First-principles data

Experiment gives MgH2 (P42/mnm) a volume of 10.27 Å³/atom (diffraction).
Task: estimate the PET-MAD-S 1.6 (machine-learned potential) result for alpha-magnesium dihydride.
Answer: volume 10.0 Å³ per atom

Experimentally, KTaO3 (Pm-3m) has a volume of 12.69 Å³/atom (298 K, diffraction).
Task: estimate the DFT-LDA result for KTaO3 in Pm-3m.
Answer: volume 12.4 Å³ per atom

Task: estimate the PET-MAD-S 1.6 (machine-learned potential) result for trigonal TiNbAlC in P$\bar{3}$m1, #164.
Answer: volume 14.2 Å³ per atom

Q: What does Stillinger-Weber (force field) give for rhombohedral ordered Cd$_{0.8}$Zn$_{0.2}$Se$_{0.8}$Te$_{0.2}$ in R3m, #160 (ε_[0001] = -2%, uniaxial)?
A: The volume is 27.4 Å³ per atom.

Task: estimate the GGA-PBEsol result for In4P2AsSb in Pmm2.
Answer: volume 28.3 Å³ per atom

Measurements on unstrained Li2W2O7 (P-1) find a volume of 12.26 Å³/atom (diffraction).
Task: estimate the optB88-vdW result for Li2W2O7 in P-1 (-2% biaxial strain in the (001) plane).
Answer: volume 12.2 Å³ per atom

Experimentally, AuMg3 (P-3c1) has a volume of 19.96 Å³/atom (diffraction).
Task: estimate the AM05 result for hexagonal AuMg$_{3}$ in P$\bar{6}$m2, #187.
Answer: volume 20.4 Å³ per atom

Task: estimate the GGA-PBEsol result for rhombohedral ordered Ga$_{0.875}$Al$_{0.125}$P$_{0.25}$As$_{0.75}$ in R3, #146.
Answer: volume 20.2 Å³ per atom

Task: estimate the MACE-MPA-0 (machine-learned potential) result for α-niobium subcarbide in Pnma, #62 (ε_[010] = -1.6%, uniaxial).
Answer: volume 13.9 Å³ per atom

Task: estimate the revPBE+D3 result for tetragonal ordered Rb$_{0.5}$K$_{0.5}$Br$_{0.5}$I$_{0.5}$ in P4/mmm, #123 (under biaxial strain of +3.6% in the (001) plane).
Answer: volume 50.7 Å³ per atom

In experiments on unstrained MgSiO3 (Pbca), the volume is 10.39 Å³/atom (diffraction).
Q: What does rigid-ion Morse (force field) give for high-temperature clinoenstatite (magnesium metasilicate) in C2/c, #15 (under biaxial strain of +0.5% in the (010) plane)?
A: The volume is 11.1 Å³ per atom.

Q: What does MS2 give for trigonal BAl$_{2}$AsSb$_{2}$ in P3m1, #156?
A: The volume is 23.4 Å³ per atom.